Simulation summary

Calculations on vanadium tin sulfide (VSnS₄) in Cmmm (external pressure of 3 GPa) with r²SCAN yield a magnetic moment of 0.18 μ_B/atom. With GGA-PBE, we obtain for Zr2FeSe2S2 in Cm (-0.5% biaxial strain in the (001) plane) a magnetic moment of 0.29 μ_B/atom. Calculations on copper manganese selenide (CuMnSe₂) in R3̄m with GGA-PBEsol yield a magnetic moment of 1.00 μ_B/atom. With SCAN, we obtain for MnZrO3 in R-3 a magnetic moment of 0.00 μ_B/atom. Calculations on TiBiFe2O6 in R3 (at 6 GPa) with r²SCAN (remark: not the ground state) yield a magnetic moment of 0.90 μ_B/atom. Calculations on Co₃Hf₃Ge₂Si in P6̄2m with GGA-PBE (remark: doubtful) yield a magnetic moment of 0.08 μ_B/atom. Calculations on CoFe in Pm-3m with GGA-PBEsol yield a magnetic moment of 2.21 μ_B/atom. Measurements on it find a saturation moment per atom of 2.42 μB (magnetization). With r²SCAN, we obtain for VCrO2F2 in C2/c a magnetic moment of 0.83 μ_B/atom. Calculations on PtVSSe₃ in P3m1 with GGA-PBE yield a magnetic moment of 0.21 μ_B/atom. With GGA-PBEsol, we obtain for nickel titanium tin oxide (Ni₄TiSnO₈) in F4̄3m (remark: not the ground state) a magnetic moment of 0.57 μ_B/atom. Calculations on iron nickel boride (FeNi₃B₂) in Fmm2 ((100)-plane biaxial strain: -0.75%) with GGA-PBEsol yield a magnetic moment of 0.35 μ_B/atom. With LDA, we obtain for face-centered cubic nickel (ferromagnetic (001) planes stacked antiferromagnetically) a magnetic moment of 0.00 μ_B/atom. Experiment gives Ni (Fm-3m) a saturation moment per atom of 0.62 μB (experimental value quoted from the CRC Handbook). With GGA-PBE, we obtain for Co4InTl in P-6m2 a magnetic moment of 0.71 μ_B/atom. With BLYP, we obtain for the Ni-In-Sn compound Ni₆InSn in P4/mmm a magnetic moment of 0.10 μ_B/atom. Calculations on iron orthotantalate in F222 (uniaxial ε_[100] = +1.6%, ε⊥ = 0) with GGA-PBEsol yield a magnetic moment of 0.00 μ_B/atom. Calculations on lead titanium ruthenium oxide (Pb₂TiRuO₆) in Pmm2 ((001)-plane biaxial strain: -0.8%) with GGA-PBE yield a magnetic moment of 0.08 μ_B/atom.